DFT-HSE06 gives KScO$_{2}$ (Pna2$_{1}$) a theoretical band gap E$_{g}$ of 5.15 eV.

DFT-r2SCAN gives BaIn2O4 (Fd-3m) a bulk modulus of 121 GPa.

r²SCAN+U ΔSCF predicts that Sr3(BO3)2 (R-3c) has a Stokes shift of Ce(III) luminescence of 0.38 eV.

DFT-HSE06 predicts that Ag$_{4}$SnGe$_{3}$P$_{4}$H$_{12}$I$_{8}$Br$_{4}$ (P1) has a theoretical band gap E$_{g}$ of 2.40 eV.

r²SCAN+rVV10 gives Ba$_{3}$RuO$_{6}$ (P2$_{1}$/c) a mass per unit volume of 6.15 g/cc, an energy relative to competing phases of 65 meV/atom and an energy of cohesion of 5.37 eV atom⁻¹.

DFT-r2SCAN predicts that Mo$_{16}$Co$_{16}$Ga$_{15}$ (I-43m) (elements: metals) has a ΔE for the lowest-energy site swap of two unlike atoms of 0.40 eV.

DFT-r2SCAN gives K$_{3}$AgHgSb$_{2}$ (Pc) a magnetization M of 0.00 Bohr magnetons per atom.

DFT-r2SCAN predicts that the (100) surface of Zn4(NH2)(OH)2F5 (Pm) has a surface energy per unit area of 0.41 J/m2.

DFT-r2SCAN predicts that a hydrogen interstitial defect in Cr$_{2}$B (I4/mcm) has a H binding energy (one added atom) of -0.25 eV, a volume occupied by a single inserted H atom of 2.3 Å3 and a net spin moment change of the simulation cell after inserting one hydrogen atom of 0.00 Bohr magnetons.

DFT-HSE06 predicts that La$_{3}$ThW$_{6}$O$_{24}$ (P1) (no spin) has a mass per unit volume of 6.90 g/cc.

DFT-HSE06 predicts that Sr2AgAlAs2Se (R3m) has a magnetization M of 0.00 Bohr magnetons per atom.

a hybrid's calculation of manganese's light (HSE06 ΔSCF on r²SCAN+U's structure, scaled to measurement) predicts that Ba$_{2}$ZnSe$_{3}$ (Pnma) has a Mn²⁺ emission energy of 2.05 eV.

an estimate of Ce³⁺'s light (r²SCAN+U ΔSCF and a learned potential's force constants, scaled to measurement) gives BaSr$_{2}$AlO$_{4}$F (I4/mcm) an estimated Ce³⁺ 5d→4f emission energy of 3.27 eV.

DFT-r2SCAN predicts that Ba$_{5}$Nb$_{2}$O$_{10}$ (Cmc2$_{1}$) has an atomic volume of 17.1 Å^3/atom.

DFT-r2SCAN predicts that the (0001) surface of Ta2N3 (P63/mmc) has a surface energy per unit area of 0.04 J/m2.

DFT-r2SCAN predicts that Fe$_{2}$VAl (I4/mmm) has a shear elastic modulus of 165 GPa and a modulus of elasticity of 402 GPa.